Q: What does PBE+D3(BJ)+SOC give for Ga$_{3}$P$_{2}$As (space group P3m1, no. 156)?
A: The computed bandgap is 1.22 eV.

Task: estimate the r²SCAN+rVV10 result for Pb$_{3}$Si$_{5}$ (space group Pmm2, no. 25).
Answer: cell volume per atom 26.5 Å3/atom

Q: What does DFT-LDA give for TiHf$_{2}$C$_{3}$ (space group P$\bar{3}$m1, no. 164)?
A: The cell volume per atom is 11.3 Å3/atom.

In experiments on WB (I41/amd) at ambient pressure, the volume is 10.27 Å³/atom (diffraction).
Task: estimate the PET-MAD-S 1.6 (machine-learned potential) result for β-WB (space group Cmcm) (at 20 GPa).
Answer: cell volume per atom 9.7 Å3/atom

In experiments on ZrGeO4 (I41/a), the bulk modulus is 238 GPa (high-pressure angle-dispersive powder X-ray diffraction).
Task: estimate the MACE-MPA-0 (machine-learned potential) result for ZrGeO$_{4}$ (space group P2$_{1}$/c, no. 14).
Answer: bulk modulus B$_{0}$ 184 GPa

Q: What does vdW-DF-cx give for LiMg$_{7}$ (space group P$\bar{6}$m2, no. 187)?
A: The cell volume per atom is 22.4 Å3/atom.

Q: What does PET-OMat-S+D3(BJ) (machine-learned potential) give for Li$_{6}$S$_{2}$HI (space group C2, no. 5)?
A: The cell volume per atom is 17.0 Å3/atom.

Task: estimate the GGA-PBEsol result for BiSn$_{5}$Cu$_{3}$Au$_{3}$ (space group P3m1, no. 156).
Answer: E$_{form}$ -0.12 eV/atom